DFT results

Br5Cs3I2Sn2 (space group I4/mmm, no. 139), element: Cs
functional: r2SCAN+rVV10, harmonic
lowest Γ-point optical phonon frequency (r2SCAN, negative if imaginary): 16 cm-1
max. phonon frequency at q = 0 (r2SCAN, without NAC): 136 cm-1
lowest cell-doubling phonon frequency (r2SCAN, negative if imaginary): 6 cm-1
max. imag. phonon freq. (r2SCAN, listed as negative, 0 if none): 0 cm-1
r²SCAN maximum phonon frequency ω_max: 162 cm-1
⟨ω_ph⟩ (r2SCAN): 62 cm-1

Al2Cu3La (space group Cmmm, no. 65)
functional: r2SCAN, harmonic
lowest Γ-point optical phonon frequency (r2SCAN, negative if imaginary): 111 cm-1
max. phonon frequency at q = 0 (r2SCAN, without NAC): 375 cm-1
lowest cell-doubling phonon frequency (r2SCAN, negative if imaginary): 68 cm-1
max. imag. phonon freq. (r2SCAN, listed as negative, 0 if none): 0 cm-1
r²SCAN maximum phonon frequency ω_max: 387 cm-1
⟨ω_ph⟩ (r2SCAN): 171 cm-1

niobium dioxyfluoride (NbO2F) (space group P3m1, no. 156)
functional: r2SCAN, harmonic
lowest Γ-point optical phonon frequency (r2SCAN, negative if imaginary): 43 cm-1
max. phonon frequency at q = 0 (r2SCAN, without NAC): 881 cm-1
lowest cell-doubling phonon frequency (r2SCAN, negative if imaginary): 5 cm-1
max. imag. phonon freq. (r2SCAN, listed as negative, 0 if none): 0 cm-1
r²SCAN maximum phonon frequency ω_max: 986 cm-1
⟨ω_ph⟩ (r2SCAN): 342 cm-1

lithium sodium sulfate (NaLiSO4) (space group P1, no. 1)
functional: r2SCAN, harmonic
lowest Γ-point optical phonon frequency (r2SCAN, negative if imaginary): 68 cm-1
max. phonon frequency at q = 0 (r2SCAN, without NAC): 1137 cm-1
lowest cell-doubling phonon frequency (r2SCAN, negative if imaginary): -41 cm-1
max. imag. phonon freq. (r2SCAN, listed as negative, 0 if none): -41 cm-1
r²SCAN maximum phonon frequency ω_max: 1224 cm-1

Heusler Rh2CuSn (space group Fm-3m), element: Sn
functional: r2SCAN, harmonic
lowest Γ-point optical phonon frequency (r2SCAN, negative if imaginary): 171 cm-1
max. phonon frequency at q = 0 (r2SCAN, without NAC): 210 cm-1
lowest cell-doubling phonon frequency (r2SCAN, negative if imaginary): 79 cm-1
max. imag. phonon freq. (r2SCAN, listed as negative, 0 if none): 0 cm-1
r²SCAN maximum phonon frequency ω_max: 238 cm-1
⟨ω_ph⟩ (r2SCAN): 158 cm-1

C4Mo2ScTi (space group P-3m1, no. 164), at: M
functional: r2SCAN, harmonic
lowest Γ-point optical phonon frequency (r2SCAN, negative if imaginary): 120 cm-1
max. phonon frequency at q = 0 (r2SCAN, without NAC): 721 cm-1
lowest cell-doubling phonon frequency (r2SCAN, negative if imaginary): 57 cm-1
max. imag. phonon freq. (r2SCAN, listed as negative, 0 if none): 0 cm-1
r²SCAN maximum phonon frequency ω_max: 721 cm-1
⟨ω_ph⟩ (r2SCAN): 414 cm-1

lithium oxide (Li2O) (space group P6_3/mmc, no. 194)
functional: r2SCAN, harmonic
lowest Γ-point optical phonon frequency (r2SCAN, negative if imaginary): -251 cm-1
max. phonon frequency at q = 0 (r2SCAN, without NAC): 699 cm-1
lowest cell-doubling phonon frequency (r2SCAN, negative if imaginary): -286 cm-1
max. imag. phonon freq. (r2SCAN, listed as negative, 0 if none): -286 cm-1
r²SCAN maximum phonon frequency ω_max: 833 cm-1
measured: Li2O (antifluorite, Fm-3m): highest zone-centre phonon 520 cm⁻¹ (powder, Raman spectroscopy)

NiPdSb2 (space group P-3m1, no. 164), element: Sb
functional: r2SCAN+rVV10, harmonic
lowest Γ-point optical phonon frequency (r2SCAN, negative if imaginary): 103 cm-1
max. phonon frequency at q = 0 (r2SCAN, without NAC): 227 cm-1
lowest cell-doubling phonon frequency (r2SCAN, negative if imaginary): 66 cm-1
max. imag. phonon freq. (r2SCAN, listed as negative, 0 if none): 0 cm-1
r²SCAN maximum phonon frequency ω_max: 244 cm-1
⟨ω_ph⟩ (r2SCAN): 137 cm-1

2H delafossite copper aluminum oxide
functional: r2SCAN, harmonic
lowest Γ-point optical phonon frequency (r2SCAN, negative if imaginary): 77 cm-1
max. phonon frequency at q = 0 (r2SCAN, without NAC): 862 cm-1
lowest cell-doubling phonon frequency (r2SCAN, negative if imaginary): 43 cm-1
max. imag. phonon freq. (r2SCAN, listed as negative, 0 if none): 0 cm-1
r²SCAN maximum phonon frequency ω_max: 881 cm-1
⟨ω_ph⟩ (r2SCAN): 420 cm-1
measured: CuAlO2 (delafossite, R-3m): highest zone-centre phonon 767 cm⁻¹ (powder, Raman spectroscopy)

AgBr4Na3 (space group Pm-3m, no. 221), element: Ag, at: R
functional: r2SCAN, harmonic
lowest Γ-point optical phonon frequency (r2SCAN, negative if imaginary): 38 cm-1
max. phonon frequency at q = 0 (r2SCAN, without NAC): 163 cm-1
lowest cell-doubling phonon frequency (r2SCAN, negative if imaginary): 17 cm-1
max. imag. phonon freq. (r2SCAN, listed as negative, 0 if none): 0 cm-1
r²SCAN maximum phonon frequency ω_max: 206 cm-1
⟨ω_ph⟩ (r2SCAN): 105 cm-1

NaTl4 (space group C2/m, no. 12)
functional: r2SCAN, harmonic
lowest Γ-point optical phonon frequency (r2SCAN, negative if imaginary): 18 cm-1
max. phonon frequency at q = 0 (r2SCAN, without NAC): 112 cm-1
lowest cell-doubling phonon frequency (r2SCAN, negative if imaginary): -11 cm-1
max. imag. phonon freq. (r2SCAN, listed as negative, 0 if none): -11 cm-1
r²SCAN maximum phonon frequency ω_max: 156 cm-1

rock-salt lead polonide
functional: r2SCAN+rVV10, harmonic
lowest Γ-point optical phonon frequency (r2SCAN, negative if imaginary): 18 cm-1
max. phonon frequency at q = 0 (r2SCAN, without NAC): 18 cm-1
lowest cell-doubling phonon frequency (r2SCAN, negative if imaginary): 15 cm-1
max. imag. phonon freq. (r2SCAN, listed as negative, 0 if none): 0 cm-1
r²SCAN maximum phonon frequency ω_max: 99 cm-1
⟨ω_ph⟩ (r2SCAN): 57 cm-1

NiScSi3 (space group Cmmm, no. 65), element: Ni
functional: r2SCAN, harmonic
lowest Γ-point optical phonon frequency (r2SCAN, negative if imaginary): 102 cm-1
max. phonon frequency at q = 0 (r2SCAN, without NAC): 494 cm-1
lowest cell-doubling phonon frequency (r2SCAN, negative if imaginary): 58 cm-1
max. imag. phonon freq. (r2SCAN, listed as negative, 0 if none): 0 cm-1
r²SCAN maximum phonon frequency ω_max: 494 cm-1
⟨ω_ph⟩ (r2SCAN): 269 cm-1

Ti2CF2 (space group P-3m1)
functional: r2SCAN+rVV10, harmonic
lowest Γ-point optical phonon frequency (r2SCAN, negative if imaginary): 208 cm-1
max. phonon frequency at q = 0 (r2SCAN, without NAC): 691 cm-1
lowest cell-doubling phonon frequency (r2SCAN, negative if imaginary): 41 cm-1
max. imag. phonon freq. (r2SCAN, listed as negative, 0 if none): 0 cm-1
r²SCAN maximum phonon frequency ω_max: 694 cm-1
⟨ω_ph⟩ (r2SCAN): 363 cm-1

Ta3NTe3 (space group P63/m), element: Te
functional: r2SCAN, harmonic
lowest Γ-point optical phonon frequency (r2SCAN, negative if imaginary): 58 cm-1
max. phonon frequency at q = 0 (r2SCAN, without NAC): 359 cm-1
lowest cell-doubling phonon frequency (r2SCAN, negative if imaginary): 32 cm-1
max. imag. phonon freq. (r2SCAN, listed as negative, 0 if none): 0 cm-1
r²SCAN maximum phonon frequency ω_max: 373 cm-1
⟨ω_ph⟩ (r2SCAN): 160 cm-1

CaN8 (space group Im-3m, no. 229)
functional: r2SCAN, harmonic
lowest Γ-point optical phonon frequency (r2SCAN, negative if imaginary): 83 cm-1
max. phonon frequency at q = 0 (r2SCAN, without NAC): 2230 cm-1
lowest cell-doubling phonon frequency (r2SCAN, negative if imaginary): 37 cm-1
max. imag. phonon freq. (r2SCAN, listed as negative, 0 if none): 0 cm-1
r²SCAN maximum phonon frequency ω_max: 2230 cm-1
⟨ω_ph⟩ (r2SCAN): 491 cm-1

C4NbScZr2 (space group I4/mmm, no. 139)
functional: r2SCAN, harmonic
lowest Γ-point optical phonon frequency (r2SCAN, negative if imaginary): 123 cm-1
max. phonon frequency at q = 0 (r2SCAN, without NAC): 637 cm-1
lowest cell-doubling phonon frequency (r2SCAN, negative if imaginary): 67 cm-1
max. imag. phonon freq. (r2SCAN, listed as negative, 0 if none): 0 cm-1
r²SCAN maximum phonon frequency ω_max: 714 cm-1
⟨ω_ph⟩ (r2SCAN): 382 cm-1

B6Li4O12Ti11 (space group P-62m, no. 189)
functional: r2SCAN, harmonic
lowest Γ-point optical phonon frequency (r2SCAN, negative if imaginary): -57 cm-1
max. phonon frequency at q = 0 (r2SCAN, without NAC): 1052 cm-1
lowest cell-doubling phonon frequency (r2SCAN, negative if imaginary): -95 cm-1
max. imag. phonon freq. (r2SCAN, listed as negative, 0 if none): -95 cm-1
r²SCAN maximum phonon frequency ω_max: 1052 cm-1

Ba2PtIrN2 (space group P4/mmm)
functional: r2SCAN, harmonic
lowest Γ-point optical phonon frequency (r2SCAN, negative if imaginary): 49 cm-1
max. phonon frequency at q = 0 (r2SCAN, without NAC): 889 cm-1
lowest cell-doubling phonon frequency (r2SCAN, negative if imaginary): 36 cm-1
max. imag. phonon freq. (r2SCAN, listed as negative, 0 if none): 0 cm-1
r²SCAN maximum phonon frequency ω_max: 955 cm-1
⟨ω_ph⟩ (r2SCAN): 252 cm-1

Br2ClK (space group P2/m, no. 10)
functional: r2SCAN+rVV10, harmonic
lowest Γ-point optical phonon frequency (r2SCAN, negative if imaginary): 39 cm-1
max. phonon frequency at q = 0 (r2SCAN, without NAC): 253 cm-1
lowest cell-doubling phonon frequency (r2SCAN, negative if imaginary): -16 cm-1
max. imag. phonon freq. (r2SCAN, listed as negative, 0 if none): -16 cm-1
r²SCAN maximum phonon frequency ω_max: 261 cm-1

H5Li2Ni (space group P4/mmm, no. 123)
functional: r2SCAN, harmonic
lowest Γ-point optical phonon frequency (r2SCAN, negative if imaginary): 151 cm-1
max. phonon frequency at q = 0 (r2SCAN, without NAC): 1914 cm-1
lowest cell-doubling phonon frequency (r2SCAN, negative if imaginary): -52 cm-1
max. imag. phonon freq. (r2SCAN, listed as negative, 0 if none): -52 cm-1
r²SCAN maximum phonon frequency ω_max: 1945 cm-1

BaMg2Sb2 (space group P-3m1, no. 164), element: Sb
functional: r2SCAN+rVV10, harmonic
lowest Γ-point optical phonon frequency (r2SCAN, negative if imaginary): 73 cm-1
max. phonon frequency at q = 0 (r2SCAN, without NAC): 246 cm-1
lowest cell-doubling phonon frequency (r2SCAN, negative if imaginary): 43 cm-1
max. imag. phonon freq. (r2SCAN, listed as negative, 0 if none): 0 cm-1
r²SCAN maximum phonon frequency ω_max: 269 cm-1
⟨ω_ph⟩ (r2SCAN): 141 cm-1

Pa2CN2 (space group P-3m1)
functional: r2SCAN, harmonic
lowest Γ-point optical phonon frequency (r2SCAN, negative if imaginary): 105 cm-1
max. phonon frequency at q = 0 (r2SCAN, without NAC): 572 cm-1
lowest cell-doubling phonon frequency (r2SCAN, negative if imaginary): 61 cm-1
max. imag. phonon freq. (r2SCAN, listed as negative, 0 if none): -43 cm-1
r²SCAN maximum phonon frequency ω_max: 649 cm-1

MgIrGe (space group Pnma), element: Ge
functional: r2SCAN, harmonic
lowest Γ-point optical phonon frequency (r2SCAN, negative if imaginary): 68 cm-1
max. phonon frequency at q = 0 (r2SCAN, without NAC): 293 cm-1
lowest cell-doubling phonon frequency (r2SCAN, negative if imaginary): 39 cm-1
max. imag. phonon freq. (r2SCAN, listed as negative, 0 if none): 0 cm-1
r²SCAN maximum phonon frequency ω_max: 312 cm-1
⟨ω_ph⟩ (r2SCAN): 177 cm-1